NiPt [P3m1] by PET-OMat-S (machine-learned potential) → V/N 13 A^3/atom
TiVRu4Ni2 [Cmmm] by DFT-HSE06 → V/N 13 A^3/atom
Ta2NiGe [P21/m] by DFT-PBEsol → V/N 15 A^3/atom
potassium lanthanum sulfide [R-3m] by DFT-r2SCAN → V/N 29 A^3/atom [measured: volume = 28.79 Å³/atom (300 K, diffraction)]
La4PdZn [P4/mcc] by DFT-PBEsol → V/N 28 A^3/atom
RhAuSn2 [P-3m1] by DFT-PBEsol → V/N 20 A^3/atom
titanium orthosilicate [P63mc] by DFT-PBEsol → V/N 21 A^3/atom
La3PAs2 [Immm] by DFT-r2SCAN → V/N 29 A^3/atom
MgAlInSnO6 [R3] by DFT (LDA) → V/N 11 A^3/atom
ScZr2In3 [Cmmm] by DFT-r2SCAN → V/N 22 A^3/atom
Cd4ZnS4Te [R3m] by DFT-HSE06 → V/N 26 A^3/atom
TiRuAl2 [F-43m] by DFT-HSE06 → V/N 14 A^3/atom